## ordered PbS$_{0.5}$Se$_{0.5}$ [C2/m]
MACE-MPA-0 (machine-learned potential) results
bulk modulus: 46 GPa

## Cu$_{3}$Fe$_{2}$VO$_{6}$ [P$\bar{3}$m1]
PBE+U results
lattice constant a: 3.086 Å
lattice constant c: 17.27 Å

## diphosphorus triselenide [P2$_{1}$/c]
PBE+D3(BJ) results
mean distance from the P site to its 3 nearest neighbours: 2.316 Å

## ReCrO$_{4}$ [Immm], uniaxial strain ε = +2.25% along [001]
MACE-MPA-0 (machine-learned potential) results
volume: 11.0 Å³ per atom
experiment: unstrained ReCrO4 (C2/m): volume 10.23 Å³/atom (diffraction)

## AgAu$_{2}$Ga [F$\bar{4}$3m]
PET-MAD-S 1.6 (machine-learned potential) results
elastic constant C11: 75.20 GPa
elastic constant C12: 101.4 GPa
elastic constant C44: 0.70 GPa

## MoReS2Se2 [P3m1]
r2SCAN results
density of states within about 0.2 eV of the Fermi level: 0.472 states/eV per atom

## hcp yttrium [P6$_{3}$/mmc]
PBE results
volume: 33.0 Å³ per atom
experiment: volume 33.01 Å³/atom (diffraction)

## Cu$_{2}$ZnO$_{4}$ [I4$_{1}$/a]
r2SCAN results
formation energy: -0.86 eV per atom

## InAuNiSn [P3m1]
PET-OMat-S (machine-learned potential) results
formation energy: -0.21 eV per atom

## rutile germanium oxide, (001) biaxial strain, ε = +0.5%
PBEsol results
lowest optical phonon at the zone centre (negative if imaginary): 151.9 cm⁻¹
mean electronic relative permittivity: 4.424
long-wavelength refractive index (mean over directions): 2.103
experiment: unstrained GeO2 (P42/mnm): electronic permittivity 4.4 (along c); unstrained GeO2 (tetragonal, rutile, P42/mnm): refractive index 2.05

## ordered NaMnP$_{0.25}$As$_{0.75}$ [P4mm], +1.6% biaxial (100) strain at constant perpendicular cell length
PBEsol results
mean distance to the nearest neighbour: 2.644 Å
shortest distance from Na to its first shell of neighbours: 3.040 Å
longest distance from Na to its first shell of neighbours: 3.555 Å

## ordered Cd$_{0.2}$Zn$_{0.8}$S [R3m], uniaxial strain ε = +2.25% along [0001]
HSE06+D3(BJ) results
computed smallest direct gap: 2.667 eV
experiment: Cd0.2Zn0.8S (alloy, F-43m): band gap 3.25 eV (film, 190 nm, optical absorption)